DFT results

Formula; Space group; Case; Functional; Result; expt.
ScHfNO2; I212121; +1% biaxial strain in the (001) plane; r²SCAN; computed smallest direct gap 3.005 eV; -
tetradymite (Bi2Te2S); R-3m; +6.75% shear strain between [1-100] and [0001]; HSE06+D3; "computed smallest direct gap 0.680 eV; energy relative to the unstrained cell 4.335 meV/atom; shear stress 0.492 GPa"; unstrained Bi2Te2S (R-3m): band gap 0.22 eV (polycrystal, from the Seebeck coefficient against temperature)
KNaTa2O6; Amm2; at 7.5 GPa; HSE06@PBE; computed smallest direct gap 4.292 eV; -
KZnCoH₆; P312, #149; at 10 GPa; GGA-PBEsol; computed smallest direct gap 1.381 eV; -
Sr2GaSe4; P21/c; -; r²SCAN; computed smallest direct gap 1.174 eV; -
ZnAs2Te; R3m; -; LC-ωPBE; computed smallest direct gap 4.752 eV; -
PbFI; -; isolated sheet, +2% in-plane uniaxial strain perpendicular to the shortest lattice vector; N12-SX; "computed smallest direct gap 3.623 eV; energy relative to the unstrained cell 1.147 meV/atom; uniaxial stress, positive in tension 0.875 N/m"; -
Tl₃AsS₃; R3m, #160; -1.6% (0001) biaxial strain; HSE06@PBE; computed smallest direct gap 1.264 eV; -
ZnCdSn₄O₆; Pm, #6; -; HSE; computed smallest direct gap 1.964 eV; -
GaAl₅SbAs₅; Pmm2, #25; shear strain of +3% between the [100] and [010] directions; HSE; "computed smallest direct gap 1.611 eV; hole mass (harmonic mean over directions) 0.273 m_e; energy relative to the unstrained cell 1.996 meV/atom; shear stress 0.906 GPa"; -
SbCl5; P21/c; at 1 GPa; r²SCAN+D4; computed smallest direct gap 2.066 eV; -
Zn2GeO4; R-3; -1% uniaxial strain along [0001]; GGA-PBEsol; computed smallest direct gap 2.062 eV; unstrained Zn2GeO4 (R-3): band gap 4.68 eV
Li₇NbO₆; R3, #146; -; PBE0; computed smallest direct gap 6.405 eV; -
Hf₂Sn₃S₄Se₆; P3m1, #156; -; HSE12s; computed smallest direct gap 1.737 eV; -
Ga4Al4Sb5As3; P3m1; -; HSE; computed smallest direct gap 0.202 eV; -
Mg₂Cd₂ZnO₅; Cm, #8; -; GGA-PBEsol; computed smallest direct gap 0.834 eV; -
NaSrHfNbO₆; F4̄3m, #216; -; HSE06@PBE; computed smallest direct gap 4.417 eV; -
CdHg₂Zn₂Se₅; R3m, #160; -; M06; computed smallest direct gap 1.273 eV; -
In₄AlN₅; Cm, #8; -1.5% (001) biaxial strain; HSE; computed smallest direct gap 1.119 eV; -
BaB₂PbO₆; R3̄, #148; -; N12; computed smallest direct gap 2.524 eV; -
Hf₂Sn₃Se₁₀; C2/m, #12; +0.75% (001) biaxial strain; HSE06+D3(BJ); computed smallest direct gap 0.859 eV; -
Ba₂SrTi₃O₉; Pm, #6; -; HSE; computed smallest direct gap 3.749 eV; -
Sr₄MgZnSb₄; Cm, #8; (001) in-plane biaxial strain of +1.5%, no out-of-plane cell relaxation; HSE; computed smallest direct gap 1.242 eV; -
perfluoromethane phase II; -; -; DFT-LDA; computed smallest direct gap 9.582 eV; -